When Ba24In15BiP32 (P1) is calculated with HSEsol, the computed band gap is 1.37 eV. When a (001)-oriented monoclinic Hf30AuC15PBr29 surface (Cm, no. 8) is calculated with the study of adsorption in HSE06 (starting from r2SCAN's structures), the adsorption energy of H by HSE06 is -0.54 eV. When a (310)-oriented monoclinic AlPt3Fe2 surface (C2/m, no. 12) is calculated with r²SCAN, the surface energy is 1.67 J/m². When monoclinic GaLaTe2 (P21/m, no. 11) is calculated with r2SCANh, the volume is 29.9 Å³ per atom. We ran r²SCAN on rhombohedral Rh3Ru12La4As49 (R-3, no. 148) and found that its net magnetic moment is 0.00 μB per atom. We ran r2SCAN+rVV10 on monoclinic ThTl2Te3 (C2/m, no. 12) and found that its shear modulus is 15 GPa and its Young's modulus is 40 GPa. We ran r²SCAN on BaAl4 (I4/mmm) and found that its density is 3.45 g/cm³, its energy above competing phases is -106 meV/atom, its cohesive energy is 3.56 eV/atom and its states at Fermi level is 0.23 per eV per atom. Experimentally, BaAl4 (I4/mmm) has a density of 3.54 g/cm³ (X-ray density). We ran r2SCAN+rVV10 on a (41-50)-oriented hexagonal Pd9Zr3K2P7 surface (P-6, no. 174) (remark: perhaps lowered by a distortion) and found that its surface energy is 1.25 J/m². We ran r²SCAN on cubic PtBaGe (P213, no. 198) and found that its bulk modulus is 73 GPa. When triclinic Al17Y4Gd8Si3O45N3 (P1, no. 1) is calculated with r²SCAN, the formation energy is -3.37 eV per atom. We ran r²SCAN on CaSiF6 (P4/nmm) and found that its volume is 13.3 Å³ per atom. When monoclinic In14CuSr8SbSe16S16 (Pm, no. 6) is calculated with HSEsol, the formation energy is -1.12 eV per atom. When orthorhombic AgHf2N (Cmcm, no. 63) is calculated with r²SCAN, the shear modulus is 77 GPa and the Young's modulus is 198 GPa. We ran r²SCAN on LaMoO4Cl (P21/c) and found that its shear modulus is 32 GPa and its Young's modulus is 83 GPa. When hexagonal Ga6Te5Se (P-62m, no. 189) is calculated with the study of doping limits (r2SCAN+rVV10, against HSE06's band edges), the p-type doping limit above the valence-band top is -1.09 eV. When tetragonal Nb5Ba2O9 (P4/mmm, no. 123) is calculated with r²SCAN, the volume is 13.4 Å³ per atom. Experiment gives Nb5Ba2O9 (P4/mmm) a volume of 13.29 Å³/atom (diffraction). We ran r²SCAN on Rb4Nb9O16 (Cm) and found that its shear modulus is 62 GPa and its Young's modulus is 157 GPa. We ran r2SCAN+rVV10 on rhombohedral Zr2PS2 (R-3m, no. 166) and found that its density is 4.40 g/cm³, its energy above competing phases is 36 meV/atom, its cohesive energy is 6.01 eV/atom and its states at Fermi level is 0.34 per eV per atom. When rhombohedral Cu6Si (R-3m, no. 166) is calculated with r²SCAN, the net magnetic moment is 0.00 μB per atom. When orthorhombic Sn3HfO8 (Cmmm, no. 65) is calculated with HSE, the computed least direct gap is 3.71 eV and the computed band gap with spin-orbit coupling is 3.72 eV. We ran r2SCAN+rVV10 on monoclinic AlBa3N3 (P21/c, no. 14) and found that its formation energy is -0.97 eV per atom. We ran r2SCAN+rVV10, against HSE06's band edges on substitutional beryllium on the aluminum site in monoclinic AlCsTe2 (C2/c, no. 15) and found that its defect's acceptor level, above the valence-band top is 0.93 eV and its defect's deepest level, from the nearer band edge is 0.93 eV. When a neutral La vacancy in La2AuSi2 (C2/m) (La-rich) is calculated with r²SCAN, the formation energy is 2.70 eV. We ran r²SCAN on Lu2Mg3O6 (Cmc21) and found that its density is 7.16 g/cm³, its energy above competing phases is 87 meV/atom and its cohesive energy is 6.09 eV/atom.